First-principles data

## MgSnO3 in P4mm, same cell size and shape as MgTiO3
HSE06 results
computed direct band gap: 3.450 eV

## Li2Al2SiS6 in Cc
PBEsol results
computed direct band gap: 2.765 eV

## Ba2LaTaO6 in C2/m, uniaxial strain ε = +0.5% along [100]
r²SCAN results
computed direct band gap: 4.208 eV

## In3Ga3NP4As in P1, +1.5% equibiaxial strain in (010)
HSE06 results
computed direct band gap: 0.862 eV
E_strain: 4.730 meV per atom
average in-plane stress (σ_xx + σ_yy)/2 (tensile > 0): 2.330 GPa

## BeO in P42/mnm, +1% biaxial strain in the (001) plane
PBE0@PBE results
computed direct band gap: 9.682 eV
experimental value: unstrained BeO (wurtzite, P63mc): band gap 10.6 eV

## ordered Mg0.5Hg0.5Se in I-42d
SCAN results
computed direct band gap: 1.069 eV

## CS2 in Pbcn, at 1 GPa
optB88-vdW results
computed direct band gap: 2.440 eV

## face-centered cubic Ar, +0.8% equibiaxial strain in (111)
GLLB-SC results
computed direct band gap: 15.30 eV
experimental value: unstrained Ar (Fm-3m): band gap 14.2 eV (exciton series limit in absorption and reflection)

## LiS in P63/mmc, +4.5% equibiaxial strain in (0001)
vdW-DF3-opt1 results
computed direct band gap: 1.403 eV

## SiO2 in P6322, -1.6% uniaxial strain along [11-20]
LDA results
computed direct band gap: 5.464 eV
experimental value: unstrained SiO2 (P42/mnm): optical gap 8.75 eV (single crystal, 290 K, optical absorption threshold)

## Mg2In2S3Te2 in P-3m1
HSE12 results
computed direct band gap: 2.644 eV

## KScTe2 in R-3m
MS1 results
computed direct band gap: 1.815 eV

## WMo3Se3Te5 in P3m1, -3% equibiaxial strain in (0001)
LDA results
computed direct band gap: 0.923 eV

## ScAl3B2N6 in P3m1, at 10 GPa
PBE0 results
computed direct band gap: 4.070 eV

## NaLiBeGeSe4 in I-4, +0.5% uniaxial strain along [001]
SCAN0 results
computed direct band gap: 4.321 eV

## CsNa2VSe4 in I-42m
HSE06 results
computed direct band gap: 2.031 eV
m_h* (harmonic average over directions): 1.141 m_0

## ZrAs2O6F2 in P-3m1
B1WC results
computed direct band gap: 5.620 eV

## NaBaTiBiO6 in F-43m, +0.5% equibiaxial strain in (001)
evGW0@r2SCAN results
computed direct band gap: 2.720 eV

## C18H12N2S2 in P-1
HSE06+D3(BJ) results
computed direct band gap: 1.325 eV

## Li2TlNbO4 in I-42m
evGW@r2SCAN results
computed direct band gap: 5.122 eV

## β-acetonitrile (C2H3N)
rVV10 results
computed direct band gap: 6.426 eV

## Cu2CdSiSe2Te2 in C2, uniaxial strain ε = -3% along [001]
HSE06 results
computed direct band gap: 1.403 eV
E_strain: 3.123 meV per atom
uniaxial stress σ (positive in tension): -1.228 GPa

## ordered W0.75Mo0.25S2 in Imm2, (010) plane strained biaxially by -3%, remaining dimensions unchanged
r2SCAN+D3(BJ) results
computed direct band gap: 1.562 eV
experimental value: W0.75Mo0.25S2 (alloy, P63/mmc): optical gap 1.9 eV (1 layer, reflectance contrast at room temperature)

## Ge2N2O in Imm2, +1% biaxial strain in the (100) plane
PBEsol+D3(BJ) results
computed direct band gap: 2.970 eV